Experimentally, Sn0.25Ge0.75S (Pnma) has a smallest direct gap of 1.43 eV (nanostructure, diffuse reflectance). According to HSE03, ordered Sn₀.₂₅Ge₀.₇₅S (space group #6) has a theoretical minimum direct energy gap of 1.646 eV. At the HSE06 level, ordered CaSn₀.₅Ge₀.₅F₄ (space group #99) (external pressure of 1 GPa) shows a theoretical minimum direct energy gap of 4.719 eV. At the HSE06 level, TiSi2O6 (space group C222) (+2% uniaxial strain along [100]) shows a theoretical minimum direct energy gap of 6.106 eV. Experimentally, SiC (cubic, F-43m) has a smallest direct gap of 6.0 eV (300 K). According to WC, 4H-carborundum (relaxed from P63mc) has a theoretical minimum direct energy gap of 3.286 eV.